Al2IrTa [I-4m2] (uniaxial [110] strain of +1.2%) was studied in PBEsol, where its lattice parameter a equals 3.887 angstrom, its c lattice constant equals 8.045 angstrom, its density equals 11.67 g/cm3, its average nearest-neighbor distance ⟨d_NN⟩ equals 2.731 angstrom, its minimum first-shell distance around Al equals 2.731 angstrom and its first-shell Al bond distance (max.) equals 2.797 angstrom.
ZnMgSi2O6 [Cm] (+1.5% biaxial strain parallel to (100)) was studied in PET-OMAD-S (machine-learned potential), where its average volume per atom equals 10.3 Å3/atom.
A 2D sheet of ZrSSe was studied in HSE06@PBE, where its electron affinity (EA) equals 4.74 eV.
Within PBE, AlYIn2N4 [Cm] is found to have a v_t (polycrystal) of 2.984 km s⁻¹ and a Debye temperature (elastic) of 403.2 K.
Within MACE-MPA-0 (machine-learned potential), Cr2Te3 [R-3] (-0.5% biaxial strain in the (11-20) plane) is found to have a strain energy of 0.309 meV per atom and an average of the two in-plane principal stresses (tension taken as positive) of -0.387 GPa.
KCsTeCl6 [F-43m] (uniaxial [110] strain of -2%) was studied in HSE06@PBE, where its theoretical minimum vertical band gap equals 3.628 eV.
Pt2Si (diplatinum silicide) [Pnma] (in the Co2Si lattice) was studied in PBEsol, where its average nearest-neighbor distance ⟨d_NN⟩ equals 2.244 angstrom and its mean bond length between the Pt site and its 13 nearest neighbours equals 2.497 angstrom.
Within PBEsol, AuFeB8 [C2/m] (in the FeCuB8 lattice) is found to have an average nearest-neighbor distance ⟨d_NN⟩ of 1.719 angstrom and a mean bond length between the Au site and its 12 nearest neighbours of 2.296 angstrom.
Within r²SCAN, Mo3Nb [P2/m] is found to have a DOS near E_F (about ±0.4 eV) of 0.471 states/eV per atom.
Within PBE+U, VMnO4 [Pmn21] (applied [100]–[001] shear of +6.75%) is found to have a magnetic moment per atom of 0.67 μ_B/atom.
Within PET-OMat-S (machine-learned potential), Pd2PSb2I [P21] is found to have a polycrystalline shear modulus in the Voigt-Reuss-Hill approximation of 24.86 GPa, a Hill-averaged Young's modulus of 67.42 GPa, a Poisson's ratio from the Hill-averaged bulk and shear moduli of 0.356, a longitudinal sound velocity v_l (polycrystalline) of 3.863 km s⁻¹, a v_t (polycrystal) of 1.826 km s⁻¹ and a Debye temperature (elastic) of 215.7 K.
Al4InSb5 [R3m] was studied in HSE06, where its theoretical band gap equals 1.58 eV.
Within PBE, Hf2SiN4 [I-42d] (+2.4% biaxial strain parallel to (001)) is found to have a hole effective mass (harmonic mean over directions) of 0.980 mₑ and an average of the two in-plane principal stresses (tension taken as positive) of 8.369 GPa.
Lu3Mn3Ga2Si [P-6] (spins alternating (0001) planes) was studied in PBEsol, where its DOS near E_F (about ±0.4 eV) equals 0.954 states/eV per atom, its maximum site-projected spin moment equals 2.526 μB and its total energy relative to the ferromagnetically initialized calculation equals 54.47 meV per Mn atom.
Within r²SCAN, Al6CuPt2NiCo2 [Pmm2] is found to have a theoretical band gap of 0.00 eV.
A sheet of HfZrS4 was studied in PBE, where its electron affinity (EA) equals 5.24 eV.
NbZrCN [P4/mmm] (-0.5% biaxial strain parallel to (001)) was studied in PBEsol, where its lattice parameter a equals 3.190 angstrom, its c lattice constant equals 4.484 angstrom, its density equals 7.649 g/cm3, its average nearest-neighbor distance ⟨d_NN⟩ equals 2.242 angstrom, its minimum first-shell distance around Nb equals 2.242 angstrom and its first-shell Nb bond distance (max.) equals 2.255 angstrom.
Within PBE+D3(BJ), Cu6STe5 [Pmm2] (+1% biaxial strain in the (001) plane) is found to have an average volume per atom of 20.5 Å3/atom.
CuNaSe [P4/nmm] (uniaxial [110] strain of +2%) was studied in HSE06, where its theoretical band gap equals 1.25 eV.
Within mBJ, InZnGaO4 [R3m] (external pressure of 7.5 GPa) is found to have a hole effective mass (harmonic mean over directions) of 1.671 mₑ.
Within PBE0@PBE, Zr6Ba2BCl17 [I4/m] (external pressure of 0.5 GPa) is found to have a theoretical band gap of 2.38 eV.
Within PBE+D3, CaCdMg2Se4 [Cm] (+1% biaxial strain parallel to (001)) is found to have an electron band mass of 0.19 mₑ.
Within PBE, W3NbS8 [P-6m2] (+3% biaxial strain in the (0001) plane, other dimensions held) (remark: doubtful) is found to have a DOS near E_F (about ±0.4 eV) of 0.191 states/eV per atom.
Within MS2, AlB3N2As2 [P3m1] (in the AlB3N2P2 lattice) is found to have a DOS near E_F (about ±0.2 eV) of 0.195 states/eV per atom.
6H-ZnS [P63mc] was studied in PBE, where its average volume per atom equals 20.2 Å3/atom. Measurements on ZnS (4-layer polytype, P63mc) find a volume of 19.81 Å³/atom (diffraction).
vacancy-ordered double perovskite cesium hexachloroplatinate was studied in PBEsol, where its frequency of the lowest Γ-point optical mode (negative values denote imaginary frequencies) equals 48.91 cm^-1, its mean electronic dielectric constant ε_∞ equals 3.238, its polarization-averaged long-wavelength refractive index equals 1.799 and its birefringence n_∥ − n_⊥ relative to the optic axis equals 0.000. As measured, Cs2PtCl6 (Fm-3m) has a refractive index of 1.757 (on a powder).
Within PBEsol, B2 ScRu [Pm-3m] is found to have a DOS near E_F (about ±0.2 eV) of 0.922 states/eV per atom and a mean carrier speed at the Fermi energy of 5.160 10⁵ m/s.
Within MACE-MPA-0 (machine-learned potential), Ta2YLaO8 [P2] is found to have an average volume per atom of 13.4 Å3/atom.
Within LDA+SOC, NbTiC2 [P4/mmm] is found to have a DOS near E_F (about ±0.2 eV) of 0.330 states/eV per atom and a mean carrier speed at the Fermi energy of 6.119 10⁵ m/s.
Within PET-MAD-S 1.6 (machine-learned potential), a 2D sheet of VWSe2Te2 (uniaxially strained by +6% along a shortest lattice vector, transverse dimensions unchanged) is found to have a strain energy of 24.62 meV per atom and a uniaxial stress as force per unit width (positive for tension) of 3.628 N/m.
Within PBEsol, Ni2Pd3PtSi3 [Amm2] is found to have a lattice parameter a of 3.521 angstrom, a b-axis lattice constant of 10.57 angstrom, a c lattice constant of 6.276 angstrom, a density of 10.18 g/cm3, an average nearest-neighbor distance ⟨d_NN⟩ of 2.357 angstrom and a minimum first-shell distance around Ni of 2.302 angstrom.
Ni3CoHf6Si6 [Cm] (+0.75% biaxial strain parallel to (001)) was studied in PET-OMat-S (machine-learned potential), where its strain energy equals 1.660 meV per atom and its average of the two in-plane principal stresses (tension taken as positive) equals 2.251 GPa.